Simulation summary

tetragonal Cr2Pt9In in P4/mmm by DFT (r2SCAN) -> cell volume per atom 15 Å³ per atom
NaLiSn2Se4 in Fmm2 by r2SCAN+rVV10 -> cell volume per atom 25 Å³ per atom
orthorhombic Mg2Rh2B in Cmmm by DFT (r2SCAN) -> cell volume per atom 14 Å³ per atom
Zr2Pd4ZnAl in P-3m1 by DFT (r2SCAN) -> cell volume per atom 17 Å³ per atom
monoclinic La3Al2Sn4 in C2/m by DFT (r2SCAN) -> cell volume per atom 28 Å³ per atom
Mg3Hg in R32 by DFT (r2SCAN) -> cell volume per atom 22 Å³ per atom [experimental value: volume 21.68 Å³/atom (diffraction)]
Mg6AuZn in I4/mmm by DFT (r2SCAN) -> cell volume per atom 20 Å³ per atom
trigonal Tl6Ge2O7 in P-3 by DFT (r2SCAN) -> cell volume per atom 23 Å³ per atom
tetragonal Cs2KCd2Br7 in I4/mmm by r2SCAN+rVV10 -> cell volume per atom 35 Å³ per atom
tetragonal Ti4Rh5In in P4/mmm by DFT (r2SCAN) -> cell volume per atom 15 Å³ per atom
tetragonal FeCo2InN in P4/mmm by DFT (r2SCAN) -> cell volume per atom 11 Å³ per atom
orthorhombic SrNiIn2 in Cmcm by DFT (r2SCAN) -> cell volume per atom 25 Å³ per atom